Within r2SCAN+rVV10, monoclinic Cs2HgSiTe4 [C2/c] is found to have a mass density of 5.10 g/cm³, a signed distance to the hull of all other phases (positive above) of -1 meV/atom and a cohesive energy of 2.81 eV/atom.
a trigonal SrGa2TiN4(10-10) slab [P3121] was studied in r²SCAN, where its γ_surf equals 1.70 J/m2.
LiPd2Sn [Fm-3m] was studied in r²SCAN, where its intermediate-to-maximum principal plasma frequency ratio equals 1, its fraction of incident solar radiation absorbed by a flat surface equals 26 %, its daylight transmittance at a film thickness of 10 nm equals 59 %, its −ε′/ε″ (633 nm) equals 1.76, its reflectance R at λ = 633 nm equals 73 % and its polarization contrast in reflectance at 633 nm equals 0 points.
Within r²SCAN, hexagonal NaHg3 [P63/mmc] is found to have a magnetization M of 0.00 Bohr magnetons per atom.
Within r²SCAN, orthorhombic W5Ir2B14 [Cmcm] is found to have a magnetization M of 0.00 Bohr magnetons per atom.
Within r2SCAN+U, Ti2O3 [Pnma] is found to have a site magnetic moment (max.) of 0.74 μ_B, a magnetisation μ0M of 0.44 T and an energy by which FM order is favored over the best competing order of 2.3 meV per magnetic atom.
cubic Sr3Cr2Si3O12 [Ia-3d] was studied in r2SCAN+U (remark: the crystal is unstable), where its exothermicity of the reaction with ice equals 1.05 eV per molecule.
monoclinic BaMg2Ga2N4 [Cm] was studied in G0W0 with spin-orbit coupling, where its calculated electronic band gap equals 3.45 eV.
orthorhombic BaCd2As2 [Pnma] (wavelength: 940, thickness: 600, diameter: 5, bias: 1.2, gap: HSE06, bands: hse06) was studied in HSE06, with r2SCAN's spin-orbit correction, where its calculated energy gap of the photodiode's absorbing layer equals 0.81 eV.
rhombohedral bismuth chromite (BiCrO3) [R3c] was studied in r2SCAN+U, where its formation enthalpy equals -1.85 eV/atom.
Within r2SCAN+D4, a hexagonal GST-225(0001) slab [P-3m1] is found to have an ionization potential of 5.13 eV.
SrLaZrTaO4N2 [P21] was studied in HSE, where its high-frequency relative permittivity equals 5.56, its frequency of the lowest-lying optic mode at the zone centre equals 72 cm-1 and its highest zone-centre phonon wavenumber with the longitudinal-optical (LO) correction equals 994 cm-1.
Within r2SCANh, hexagonal BeMo3O7 [P63] is found to have a formation enthalpy of -2.16 eV/atom.
monoclinic ordered CdSb0.5As0.5 [P21/c] was studied in r2SCAN+rVV10, where its mass density equals 6.69 g/cm³, its signed distance to the hull of all other phases (positive above) equals 17 meV/atom and its cohesive energy equals 2.23 eV/atom.
Within r²SCAN, cubic VWTc2 [Fm-3m] is found to have a magnetization M of 0.07 Bohr magnetons per atom.
cubic In4ON3 [P-43m] was studied in r2SCAN+rVV10, for the best-conducting or the mean polarisation, where its energy ħω_pl of the lowest plasma resonance (highest-conductivity or mean polarisation) equals 1.51 eV.
Within r²SCAN, monoclinic MgAl3SiP5 [P21] is found to have an electronic part of the relative permittivity at the r²SCAN level of 7.52.
rhombohedral PrNdTe2 [R-3m] was studied in r2SCAN+rVV10, for the best-conducting or the mean polarisation (remark: above a zero of ε1 at 2.10 eV that is too damped to count), where its energy ħω_pl of the lowest plasma resonance (highest-conductivity or mean polarisation) equals 10.32 eV.
Within r2SCAN+rVV10, from the Fermi surface, monoclinic Li5Ir4F [P2/m] is found to have an average plasma frequency of 3.69 eV.
Within r2SCAN+rVV10, rhombohedral thallium arsenic selenide (Tl3AsSe3) [R3m] is found to have an average volume per atom of 29.7 Å3/atom. In experiments on it, the volume is 28.50 Å³/atom (diffraction).
Within BSE on r2SCAN, tetragonal Cs2SnCl4 [I4/mmm] is found to have a Cl K-edge linear dichroism of 0.25 Mb and an energy of the first Cl K-edge peak below the conduction band minimum (BSE) of 0.8 eV.
tetragonal Ba2ZrON2 [P4/nmm] was studied in B3LYP, where its calculated electronic band gap equals 2.28 eV.
Within r2SCAN-L, beta1-NiZn [P4/mmm] is found to have a formation enthalpy of -0.24 eV/atom.
ScOH [F-43m] (temperature: 300) was studied in Boltzmann equation in PET-MAD, on a structure that the potential relaxed and DFT didn't, where its mean lattice thermal conductivity κL at 300 K (BTE, machine learning potential) equals 21.26 W/(m·K), its MLIP-BTE lattice thermal conductivity κL in the best-conducting direction at 300 K equals 21.26 W/(m·K), its LTC in the most thermally resistive direction at 300 K from the phonon Boltzmann equation with MLIP force constants equals 21.26 W/(m·K), its ratio of maximum to minimum directional lattice thermal conductivity at 300 K from the Boltzmann transport equation with a machine learning interatomic potential equals 1.00, its direction-averaged LTC in the isotopically pure limit at 300 K (MLP-based phonon BTE) equals 21.28 W/(m·K) and its average phonon linewidth-to-frequency ratio at 300 K from the Boltzmann transport equation with a machine-learned interatomic potential equals 1.26 %.
cubic CoSi3 [Im-3] was studied in r²SCAN, where its magnetization M equals 0.09 Bohr magnetons per atom.
Within r2SCAN+rVV10, trigonal trifluorosulfonium tetrafluoroborate ((SF3)(BF4)) [P31c] is found to have a formation enthalpy of -2.37 eV/atom. In the lab, (SF3)(BF4) (phase not stated) shows a formation enthalpy of -2025 kJ/mol (298 K).
Within r²SCAN, tetragonal VCu5AgBe3 [P4mm] is found to have a shear modulus of elasticity of 68 GPa and a Young's modulus (Y) of 177 GPa.
trigonal CuSi2P3 [P31] was studied in r2SCAN+rVV10, where its calculated electronic band gap equals 0.33 eV.
Within r²SCAN, cubic Sc2IrAl [Fm-3m] is found to have a magnetization M of 0.00 Bohr magnetons per atom.
orthorhombic lutetium(III) oxide (Lu2O3) [Immm] was studied in PBE0, where its formation enthalpy equals -3.46 eV/atom. Experimentally, Lu2O3 (cubic, Ia-3) has a formation enthalpy of -1878.2 kJ/mol (298 K).
Within r²SCAN, a rhombohedral Zr8Re(22-43) slab [R-3] is found to have a workfunction of 3.30 eV.
Ca2Ag6B [Fm-3m] was studied in GGA-PBEsol, where its mass density equals 7.45 g/cm³ and its N(EF) equals 0.45 per eV per atom.